Calculated properties

crystal & space group & system & theory & remark & result & measured \\
\hline
monoclinic Zn3Hg5Se4Te4 & Cm & P1 order with 50% unlike pairs & r2SCAN & - & ΔHf -0.35 eV/atom & - \\
rhombohedral Mg2Cd2ZnS5 & R3m & - & MACE-MPA-0 (machine-learned potential) & - & min. optical phonon freq. at Γ (imag. as negative) 40.84 cm-1 & - \\
orthorhombic InAl3As3P & Amm2 & - & mBJ & - & directionally averaged hole effective mass (harmonic mean) 0.288 m_0 & - \\
Zr4Ir4Si3Ge & Pm & -4.5% uniaxial strain along [100] & HISS & - & volume 15.6 Å³/atom & - \\
monoclinic IrAuS4 & P2/m & +2.25% biaxial strain in the (001) plane & PBEsol & - & conduction-band effective mass 0.42 m_0 & - \\
cubic TiNi3 & Fm-3m & - & PBEsol & doubtful: two programs disagree under PBEsol & optical constant n at 589 nm 4.036; optical extinction coefficient at a wavelength of 589 nm 3.150; optical extinction coefficient at a wavelength of 193 nm 1.746 & - \\
CrB-type NbB & - & +3% biaxial strain in the (010) plane, other dimensions held & PET-MAD-S 1.6 (machine-learned potential) & - & strain energy 37.88 meV atom⁻¹; avg. in-plane stress (+ = tension) 16.62 GPa & - \\
3R-MoSe2 & - & - & r²SCAN+D3(BJ) & - & volume 20.5 Å³/atom & - \\
monoclinic C20H28Cl2O4 & P21/c & - & HSE06+D3(BJ) & - & min. optical phonon freq. at Γ (imag. as negative) 20.24 cm-1 & - \\
YRu3AlSn & P63/mmc & +2.4% biaxial strain in the (0001) plane & r²SCAN+D3(BJ)-ATM & - & calculated band gap 0.00 eV & - \\
SrCoSn2Ge & I4mm & - & PBEsol & without LO-TO splitting & highest optical phonon frequency at Γ 285 cm-1 & - \\
orthorhombic Sc2SnSb & Cmcm & - & MACE-MPA-0 (machine-learned potential) & - & K0 67 GPa & - \\
monoclinic TiMoReS6 & Cm & +3.6% uniaxial strain along [100] & rev-vdW-DF2 & - & volume 18.1 Å³/atom & - \\
orthorhombic Cu2GeSe3 & Fdd2 & at 6 GPa & BEEF-vdW & - & DOS within ~0.4 eV of EF 0.111 states/eV per atom & - \\
orthorhombic Zr4Ti2MoBi & Amm2 & - & SOGGA11 & doubtful: it includes the strain energy of another functional's geometry & ΔHf -0.11 eV/atom & - \\
C2H2N4O12 & P21/c & -2.4% biaxial strain in the (010) plane & r²SCAN+D3(BJ) & - & length of lattice vector a 7.425 Å; cell parameter along the b axis 7.396 Å; unit cell dimension c 7.991 Å; crystallographic density Dx 2.094 g/cm3; mean NN distance 1.214 Å; d_min(O–first shell) 1.189 Å & C2H2N4O12 (P21/c): a = 7.549, b = 7.3, c = 8.376 Å (single crystal, 173 K, single-crystal X-ray diffraction, on the paper's own axes) \\